Computed values

Crystal  Symmetry  Case  Theory  Calculated band gap [eV]  lab value
Fe$_{3}$Co$_{3}$Ni$_{2}$  #71  -  DFT-PBEsol  0.0  -
K$_{4}$TlInCl$_{6}$  #12  +0.5% biaxial strain in the (010) plane  DFT (r2SCAN)  3.7  -
GeSc$_{2}$Te$_{4}$  #160  -  DFT (r2SCAN)  0.0  -
Sr3SiO  Imma  +1% biaxial strain in the (100) plane  hybrid DFT (HSE06)  0.6  Sr3SiO (Pnma): optical gap = 0.84 eV (from a Tauc plot for a direct gap, at room temperature, by diffuse reflectance, on a pressed powder)
Hg$_{7}$Se$_{5}$Te$_{2}$  #160  on the lattice of Cd7Se5Te2  DFT (r2SCAN)  0.0  -
NiSn  #12  -  DFT-PBEsol  0.0  -
Y$_{3}$GaAl$_{3}$P$_{7}$  #160  -  GW (G0W0@PBEsol)  1.9  -
Rb2TiWN4  I-4  +2% biaxial strain in the (001) plane  LAK  2.2  -